First-principles data

| Formula | Symmetry | System | Theory | Remark | Result | experimental value |
|---|---|---|---|---|---|---|
| niobium phosphide | I41md | - | GGA-PBEsol | - | cell length a 3.319 Å; lattice constant c 11.29 Å; theoretical density 6.620 g/cm3; average nearest-neighbor distance ⟨d_NN⟩ 2.518 Å; minimum first-shell coordination distance d_min of P 2.518 Å; distance from P to its farthest first-shell neighbor 2.523 Å | a = 3.334, c = 11.378 Å (β, NbAs type), density = 6.5 g/cm³ (tetragonal, 298 K) |
| NbTaMo | I4mm | - | GGA-PBEsol | - | electrical resistivity at 300 K 9.3 uOhm cm | - |
| B2 AuLu | - | +1.5% biaxial strain in the (001) plane | CHGNet 0.3.0 (machine-learned potential) | without LO-TO splitting | maximum zone-center phonon frequency (no LO-TO splitting) 49 1/cm | - |
| vanadium | Im-3m | at 4 GPa | GGA-PBEsol | doubtful | electrical resistivity at 300 K 24.2 uOhm cm | V (Im-3m) at ambient pressure: resistivity = 19.9 μΩ cm (295 K, ideal, residual resistivity subtracted) |
| BGaSb2 | P-4m2 | - | GGA-PBEsol | - | Hill shear modulus 42.96 GPa; Young's modulus E in the Hill approximation 107.5 GPa; elastic stiffness constant C11 128.3 GPa; elastic stiffness constant C12 37.61 GPa; elastic stiffness constant C13 47.51 GPa; elastic stiffness constant C33 126.0 GPa | - |
| AsBi3Y4 | Pm-3m | - | PET-OMAD-S (machine-learned potential) | - | volume per atom 28.7 Å³ per atom | - |
| Nb3Sb | Pm-3n | - | GGA-PBE | doubtful | DOS within ~0.2 eV of E_F 0.494 states/eV per atom | - |
| body-centered cubic rubidium | - | at 1.5 GPa | GGA-PBEsol | - | electron-phonon coupling constant λ 0.073; electron MFP at 300 K 45.19 nm | - |
| indium(III) phosphide | - | - | PBE+D3 | - | computed band gap 0.65 eV | band gap = 1.34 eV (298 K) |
| MoNW | I41md | - | r²SCAN | - | DOS within ~0.2 eV of E_F 0.564 states/eV per atom; directionally averaged bare plasma frequency 5.136 eV; Drude ħω_p (ab-plane component) 5.329 eV; c-axis unscreened plasma energy 4.728 eV; mean ρ_0 × λ over crystal directions 9.066 10⁻¹⁶ Ω m²; ρλ perpendicular to the c-axis 8.512 10⁻¹⁶ Ω m² | - |
| damiaoite (In2Pt) | - | - | GGA-PBEsol | - | theoretical density 10.90 g/cm3; average nearest-neighbor distance ⟨d_NN⟩ 2.759 Å; cell length a 6.372 Å; mean distance d_avg of the 4 nearest atoms from the In site 2.759 Å | density = 10.94 g/cm³ (damiaoite), a = 6.36 Å (CaF2 type) |
| Hf2Au | I4/mmm | +1.6% biaxial strain in the (001) plane | GGA-PBEsol | - | volume per atom 20.0 Å³ per atom | unstrained Hf2Au (I4/mmm): volume = 20.19 Å³/atom (diffraction) |
| rock-salt barium monoxide | - | - | GGA-PBEsol | - | volume per atom 20.9 Å³ per atom | - |
| InGa2AlAs4 | I-42m | - | PET-OMat-S (machine-learned potential) | - | volume per atom 25.1 Å³ per atom | - |
| CWZr | P3m1 | - | r²SCAN | - | volume per atom 14.4 Å³ per atom | - |
| Al2NP | R-3m | - | GGA-PBEsol | without LO-TO splitting | maximum zone-center phonon frequency (no LO-TO splitting) 488 1/cm | - |
| N2TiW | P-6m2 | - | GGA-PBEsol | - | elastic stiffness constant C13 141.9 GPa; elastic stiffness constant C33 761.6 GPa; elastic stiffness constant C44 234.5 GPa; VRH Poisson's ratio 0.211; v_L (polycrystal) 7.768 km s⁻¹; transverse elastic wave velocity in the polycrystal 4.701 km s⁻¹ | - |
| TaZn2 | Fd-3m | - | r²SCAN | - | volume per atom 14.5 Å³ per atom | - |
| BGaP2 | P3m1 | - | GGA-PBEsol | - | cell length a 3.488 Å; lattice constant c 5.907 Å; theoretical density 3.801 g/cm3; average nearest-neighbor distance ⟨d_NN⟩ 2.074 Å | - |
| beta-cobalt aluminide | - | at 15 GPa | MEAM (force field) | - | volume per atom 10.8 Å³ per atom | - |
| GaN3Sc2 | I4/mmm | - | TPSS | - | volume per atom 11.0 Å³ per atom | - |
| WMoCSi | P3m1 | - | r²SCAN | - | ρλ perpendicular to the c-axis 20.84 10⁻¹⁶ Ω m²; (ρλ)_c 11.28 10⁻¹⁶ Ω m² | - |
| cadmium cyanamide | R-3m | - | GGA-PBEsol | doubtful | α_V/3 (300 K) 10.30 ppm/K; linear thermal expansivity along c at 300 K 4.894 ppm/K; mean Gruneisen parameter ⟨γ⟩ (300 K) 1.258 | - |
| layered perovskite strontium orthotitanate | - | -3% biaxial strain in the (001) plane | GGA-PBE | - | harmonic mean of the directional hole effective masses 1.399 m_e | - |
| AlIn2N3 | P-3m1 | +2.4% uniaxial strain along [0001] | GGA-PBEsol | - | volume per atom 11.3 Å³ per atom | - |
| BaGaHSn | P3m1 | - | MACE-MPA-0 (machine-learned potential) | - | formation energy from the elements -0.54 eV atom⁻¹ | - |
| B6Mo2Nb | R-3m | - | GGA-PBEsol | - | DOS within ~0.4 eV of E_F 0.378 states/eV per atom; Hill shear modulus 168.5 GPa; Young's modulus E in the Hill approximation 427.6 GPa; ω_max(Γ) of the simulation cell 885.0 1/cm; NbB2–MoB2 mixing energy (P6/mmm endmembers as reference) -10.18 meV atom⁻¹; VRH Poisson's ratio 0.269 | - |
| CuRu3 | P4/mmm | - | SevenNet-l3i5 (machine-learned potential) | - | volume per atom 13.6 Å³ per atom | - |
| ordered Mg0.5Zn0.5Te | P-4m2 | - | PET-OMAD-S (machine-learned potential) | - | elastic stiffness constant C44 20.82 GPa; VRH Poisson's ratio 0.327; v_L (polycrystal) 3.655 km s⁻¹; transverse elastic wave velocity in the polycrystal 1.853 km s⁻¹; θ_D from elastic constants 197.7 K | - |
| AgW3 | Pm-3m | - | r²SCAN | - | formation energy from the elements 0.59 eV atom⁻¹ | - |
| rock-salt ScS | Fm-3m | +0.75% uniaxial strain along [110] | GGA-PBEsol | - | electrical resistivity at 300 K 28.4 uOhm cm | unstrained ScS (Fm-3m): resistivity = 20 μΩ cm (300 K) |
| TaCoCuAl | P4mm | - | MACE-MPA-0 (machine-learned potential) | - | wavenumber of the lowest-lying optical phonon at the Brillouin zone centre (negative if imaginary) 94.63 1/cm | - |